1. CuPt-ordered In2PAs [R3m], +0.5% uniaxial strain along [0001]: DFT-PBE lattice constant a 4.279 Å, lattice constant c 21.12 Å, density 4.991 g/cm³, mean distance to the nearest neighbour 2.606 Å, shortest distance from P to its first shell of neighbours 2.586 Å, longest distance from P to its first shell of neighbours 2.606 Å
2. ordered In₀.₂₅Ga₀.₅Al₀.₂₅P [Amm2], -1% equibiaxial strain in (100): DFT-PBEsol lattice constant a 3.951 Å, lattice constant b 7.770 Å, lattice constant c 11.03 Å, density 3.974 g/cm³, mean distance to the nearest neighbour 2.366 Å, shortest distance from Al to its first shell of neighbours 2.362 Å
3. Mo₂N [R-3m], under uniaxial strain of -0.75% in the [0001] direction: DFT-PBEsol lattice constant a 2.879 Å, lattice constant c 14.65 Å, density 9.751 g/cm³, mean distance to the nearest neighbour 2.123 Å, shortest distance from Mo to its first shell of neighbours 2.123 Å, longest distance from Mo to its first shell of neighbours 2.123 Å [measured: unstrained Mo2N (phase not stated): density 9.46 g/cm³]
4. VCr3Si4 [R3], +2.4% biaxial strain in the (0001) plane: DFT-PBEsol lattice constant a 6.616 Å, lattice constant c 7.859 Å, density 5.338 g/cm³, mean distance to the nearest neighbour 2.331 Å, shortest distance from Si to its first shell of neighbours 2.320 Å, longest distance from Si to its first shell of neighbours 2.938 Å
5. elpasolite K₂NaAlF₆, +1.5% equibiaxial strain in (111): DFT-PBE lattice constant a 8.314 Å, density 2.800 g/cm³, mean distance to the nearest neighbour 2.102 Å, shortest distance from F to its first shell of neighbours 1.843 Å, longest distance from F to its first shell of neighbours 1.843 Å, strain normal to the (111) plane -1.002 % [measured: unstrained K2NaAlF6 (cubic elpasolite, Fm-3m): a = 8.122 Å; unstrained K2NaAlF6 (elpasolite, Fm-3m): density 3.002 g/cm³ (calculated from X-ray cell)]
6. Ca3WO6 [R-3], at 16 GPa: DFT-PBEsol lattice constant a 9.051 Å, lattice constant c 10.46 Å, density 5.372 g/cm³, mean distance to the nearest neighbour 1.989 Å, shortest distance from O to its first shell of neighbours 1.903 Å, longest distance from O to its first shell of neighbours 1.911 Å
7. Pt₂NiCuAl₅ [P3m1], P = 4.5 GPa: DFT-PBEsol lattice constant a 3.989 Å, lattice constant c 10.19 Å, density 7.656 g/cm³, mean distance to the nearest neighbour 2.434 Å, shortest distance from Ni to its first shell of neighbours 2.355 Å, longest distance from Ni to its first shell of neighbours 2.932 Å
8. LiPtF6 [R-3], +0.75% biaxial strain in the (0001) plane: DFT-PBEsol lattice constant a 5.050 Å, lattice constant c 13.44 Å, density 5.304 g/cm³, mean distance to the nearest neighbour 1.918 Å, shortest distance from Pt to its first shell of neighbours 1.905 Å, longest distance from Pt to its first shell of neighbours 1.905 Å [measured: unstrained LiPtF6 (R-3): a = 4.975 Å (single crystal, 100 K, single-crystal X-ray diffraction)]
9. HfCr₁₂Al₃ [P4/mmm]: DFT-PBE lattice constant a 4.219 Å, lattice constant c 12.10 Å
10. CdHgZnS₃ [P3m1], -3.6% equibiaxial strain in (0001): DFT-PBEsol lattice constant a 3.871 Å, lattice constant c 10.23 Å, density 5.938 g/cm³, mean distance to the nearest neighbour 2.396 Å, shortest distance from Cd to its first shell of neighbours 2.480 Å, longest distance from Cd to its first shell of neighbours 2.498 Å
11. rutile VO₂: DFT-PBE lattice constant a 4.589 Å, lattice constant c 2.843 Å, density 4.600 g/cm³, mean distance to the nearest neighbour 1.925 Å [measured: a = 4.53, c = 2.869 Å (VO2 (R), rutile, polycrystal), density 4.65 g/cm³ (C4 (rutile type))]
12. Na₆CrO₅ [Cmcm]: PBE+U lattice constant a 10.36 Å, lattice constant b 5.611 Å, lattice constant c 10.60 Å
13. fcc In: DFT-PBEsol lattice constant a 4.673 Å, density 7.474 g/cm³, mean distance to the nearest neighbour 3.304 Å [measured: In (face-centred tetragonal, I4/mmm): density 7.31 g/cm³ (293 K)]
14. Cs₂Fe₂O₃ [I2₁3]: PBE+U lattice constant a 8.884 Å
15. ordered Mo₀.₂₅W₀.₇₅S₂ [Imm2]: PBE+D3(BJ) lattice constant a 3.153 Å, lattice constant b 24.23 Å, lattice constant c 5.461 Å, density 7.196 g/cm³, mean distance to the nearest neighbour 2.404 Å
16. Si₅Ge₂CSn₂ [Imm2]: DFT-PBEsol lattice constant a 3.853 Å, lattice constant b 3.872 Å, lattice constant c 27.87 Å, density 4.275 g/cm³, mean distance to the nearest neighbour 2.319 Å, shortest distance from Ge to its first shell of neighbours 2.370 Å
17. ZrTi₂N₃ [I4/mmm], +1% equibiaxial strain in (001): DFT-PBEsol lattice constant a 3.109 Å, lattice constant c 12.95 Å, density 6.076 g/cm³, mean distance to the nearest neighbour 2.088 Å, shortest distance from Zr to its first shell of neighbours 2.198 Å, longest distance from Zr to its first shell of neighbours 2.207 Å
18. zinc-blende GaN [F-43m], at 3 GPa: DFT-r2SCAN lattice constant a 4.484 Å, density 6.169 g/cm³, mean distance to the nearest neighbour 1.942 Å, mean distance from the Ga site to its 4 nearest neighbours 1.942 Å [measured: GaN (zincblende, F-43m) at ambient pressure: density 6.095 g/cm³; GaN (β, F-43m) at ambient pressure: a = 4.52 Å]
19. In₃Ag₅O₄ [C2/m]: DFT-PBEsol lattice constant a 10.49 Å, lattice constant b 6.241 Å, lattice constant c 7.598 Å, density 7.116 g/cm³, mean distance to the nearest neighbour 2.280 Å, β of the conventional cell 117.2 °
20. Ir2AgCuAl12 [P3m1], at 10 GPa: DFT-r2SCAN lattice constant a 4.238 Å, lattice constant c 15.03 Å, density 6.247 g/cm³, mean distance to the nearest neighbour 2.464 Å, shortest distance from Ir to its first shell of neighbours 2.438 Å, longest distance from Ir to its first shell of neighbours 2.844 Å
21. half-Heusler HfNiSi, P = 8 GPa: DFT-PBE lattice constant a 5.694 Å, density 9.547 g/cm³, mean distance to the nearest neighbour 2.465 Å, shortest distance from Ni to its first shell of neighbours 2.465 Å, longest distance from Ni to its first shell of neighbours 2.465 Å, change in volume -4.574 %
22. C15 CaNi₂: DFT-PBE lattice constant a 7.201 Å, density 5.601 g/cm³, mean distance to the nearest neighbour 2.693 Å, shortest distance from Ni to its first shell of neighbours 2.546 Å, longest distance from Ni to its first shell of neighbours 2.546 Å [measured: a = 7.251 Å (cubic Laves phase, powder, X-ray diffraction)]
23. Ta₆Fe₈Ni₈Ge₇ [Fm-3m]: DFT-PBE lattice constant a 11.44 Å
24. Li₂FeO₃ [Cmc2₁]: DFT-PBEsol lattice constant a 8.995 Å, lattice constant b 5.599 Å, lattice constant c 5.027 Å, density 3.088 g/cm³, mean distance to the nearest neighbour 1.810 Å, shortest distance from Li to its first shell of neighbours 1.943 Å